compound  symmetry  case  experiment  method  remark  result
Pb₃SnSeSTe₂  Pm, monoclinic  m/n superlattice, m = 2, n = 2  -  PBEsol  doubtful: the gap is so narrow that the bands may be inverted  harmonic average of the effective mass of holes over crystal directions 0.108 m₀
NbMoB4  P6/mmm  1 + 1 superlattice  -  rVV10  -  computed bandgap energy 0.00 eV
rock salt scandium mononitride  Fm3̄m, cubic  -  band gap 0.9 eV  LDA  -  computed bandgap energy 0.00 eV
Mn₃Fe₃Co₂  P2₁/m, monoclinic  m/n superlattice, m = 2, n = 2  -  PBEsol  -  average volume per atom 10.0 Å3/atom
ordered PbCd₀.₅Hg₀.₅S₁.₅Se₀.₅  R3m, rhombohedral  m/n superlattice, m = 1, n = 1  -  HSE06  -  average volume per atom 24.1 Å3/atom
Co₂GaGe  Fm3̄m, cubic  -  -  r2SCAN  -  computed bandgap energy 0.00 eV
Fe₂Co₂Al₃Si  P4mm, tetragonal  m/n superlattice, m = 2, n = 2  -  PBEsol+DMFT  -  computed bandgap energy 0.00 eV
IrRhSi2  Pmn21  2 + 2 superlattice  -  r2SCAN  -  formation energy per atom -0.79 eV per atom
NaAgCu₂Zr₂S₆  C2/m, monoclinic  m/n superlattice, m = 2, n = 2  -  r2SCAN  -  formation energy per atom -1.20 eV per atom
NbVSe₄  R3m, rhombohedral  m/n superlattice, m = 2, n = 2  -  r²SCAN+D3(BJ)  -  density of states within about 0.4 eV of the Fermi energy 0.454 states/eV per atom; electron spin polarization in an energy window around E_F 22.66 %; maximum spin magnetic moment on a single atom 1.306 Bohr magnetons
CaMgSbI  -  2D slab  -  r²SCAN+D3(BJ)  -  conduction band minimum below the vacuum level 3.54 eV
scheelite-type calcium tungsten oxide  -  -  volume 13.03 Å³/atom (diffraction)  PBEsol  -  average volume per atom 12.8 Å3/atom
ordered CaCd₀.₅Zn₀.₅SeS  Pmm2, orthorhombic  m/n superlattice, m = 1, n = 1  -  SOGGA  -  electron effective mass m* 0.22 m₀
scheelite-type calcium selenate  -  -  CaSeO4 (phase not stated): formation enthalpy -1112.1 kJ/mol (powder, 298 K, solution calorimetry)  r2SCAN  -  formation energy per atom -1.84 eV per atom
La₄Au₃Ga  Pmm2, orthorhombic  -  -  HSE06  -  computed bandgap energy 0.00 eV
AgNi  Cmmm  -  -  EV93  -  density of states within about 0.4 eV of the Fermi energy 1.046 states/eV per atom; electron spin polarization in an energy window around E_F -50.87 %; maximum spin magnetic moment on a single atom 0.484 Bohr magnetons
K₂Ga₂O₂TeS  Pmm2, orthorhombic  m/n superlattice, m = 2, n = 2  -  PBEsol  -  formation energy per atom -1.12 eV per atom
SnZnS₂  -  2D slab, bilayer, 0° twist, S atop S  -  HSE06  -  computed bandgap energy 0.00 eV
Pb5SnS6  P4/mmm  -  -  optPBE-vdW  -  average volume per atom 27.1 Å3/atom
HfZrTi2Se2Te6  Pm  1 + 1 superlattice  -  M11-L  -  density of states within about 0.4 eV of the Fermi energy 0.383 states/eV per atom
Bi₂TaVO₈  P2/c, monoclinic  m/n superlattice, m = 2, n = 2  -  HSE06  -  average nearest-neighbor distance around V (CN = 4) 1.707 angstrom; average nearest-neighbor distance around Ta (CN = 4) 1.846 angstrom
InCu  P63/mmc  -  -  PBEsol  -  formation energy per atom 0.04 eV per atom
ZrNbFe  P4/mmm, tetragonal  m/n superlattice, m = 1, n = 1  -  PBEsol  -  formation energy per atom -0.06 eV per atom
ordered TiNiSi₀.₅Ge₀.₅  Pmc2₁, orthorhombic  m/n superlattice, m = 4, n = 4  -  PBEsol  -  computed bandgap energy 0.00 eV